1. MoRu (P4/nmm): LAK volume per atom 15.7 Å3/atom
2. In2GaAl2P3Sb2 (Cm): r2SCAN volume per atom 25.7 Å3/atom
3. ScGaN2 (P4/nmm): r²SCAN+D3(BJ) volume per atom 10.4 Å3/atom
4. LaYP2 (P4/mmm): r2SCAN volume per atom 25.5 Å3/atom
5. Cd5Sn3Se8 (R-3m), under biaxial strain of -1.5% in the (0001) plane: LDA volume per atom 23.1 Å3/atom
6. YScCTe (P-3m1): vdW-DF volume per atom 21.2 Å3/atom
7. ScAuAg (I4mm), under uniaxial strain of +2% in the [110] direction: LDA volume per atom 17.6 Å3/atom
8. La7In (Fm-3m): PBEsol volume per atom 31.9 Å3/atom
9. Ga3AlN4 (P-43m): MS-B86bl volume per atom 11.3 Å3/atom
10. Mg3HgTe4 (Cmmm): SevenNet-l3i5 (machine-learned potential) volume per atom 27.7 Å3/atom
11. Ti2PtPdIn2 (P-6m2): BEEF-vdW volume per atom 17.9 Å3/atom
12. Mg2PdSi2 (P4/mbm): HSE06 volume per atom 16.7 Å3/atom
13. CaLiLuIn (F-43m): optB86b-vdW volume per atom 25.5 Å3/atom
14. InAl3P3As (Pmm2), under biaxial strain of +1.5% in the (001) plane: GFN1-xTB (tight binding) volume per atom 22.8 Å3/atom
15. InGa3AsBi3 (Amm2), under biaxial strain of -0.5% in the (001) plane: PBEsol volume per atom 30.6 Å3/atom
16. Ba2Cu3S5 (Cmmm), under biaxial strain of +2% in the (001) plane: HSE06 volume per atom 25.0 Å3/atom
17. MgPd2Zn3 (P6/mmm): HISS volume per atom 16.3 Å3/atom
18. zinc orthosilicate-II: PBEsol volume per atom 11.4 Å3/atom; vs measured: Zn2SiO4 (R-3): volume = 12.42 Å³/atom (diffraction)
19. Cd3Zn2SSe4 (R3m): Stillinger-Weber (force field) volume per atom 25.0 Å3/atom
20. TiRuNiAl (F-43m): PBEsol volume per atom 13.1 Å3/atom
21. Sr4Cu2N (I4/mmm): PBEsol volume per atom 28.3 Å3/atom
22. β-Sn (I41/amd), +1.5% uniaxial strain along [100]: r2SCAN volume per atom 27.7 Å3/atom; vs measured: unstrained Sn (I41/amd): volume = 27.06 Å³/atom (298 K, diffraction)
23. CaPdO3 (Cmcm): PBEsol volume per atom 11.1 Å3/atom
24. Ta3In (Pm-3n), under 6 GPa pressure: MACE-MPA-0 (machine-learned potential) volume per atom 17.7 Å3/atom
25. B2 CuZn: PBEsol volume per atom 12.3 Å3/atom; vs measured: volume = 12.77 Å³/atom (diffraction)
26. HfPtSSe3 (P3m1), under biaxial strain of +4.5% in the (0001) plane: r²SCAN+D3(BJ) volume per atom 24.0 Å3/atom
27. MgHgZn2S4 (P3m1): MACE-MPA-0+D3(BJ) (machine-learned potential) volume per atom 21.7 Å3/atom
28. Mo2Al (P-3m1): vdW-DF2 volume per atom 16.4 Å3/atom
29. Cu2ZnSiS2Se2 (Fmm2), under 2 GPa pressure: HSE06 volume per atom 19.3 Å3/atom
30. LuIn2GaN4 (P3m1): r2SCAN volume per atom 14.8 Å3/atom
31. ZrInSn2 (P4/mmm): HSE06 volume per atom 23.3 Å3/atom
32. NaAlPo2 (I4/mcm): PET-MAD-S 1.6 (machine-learned potential) volume per atom 32.1 Å3/atom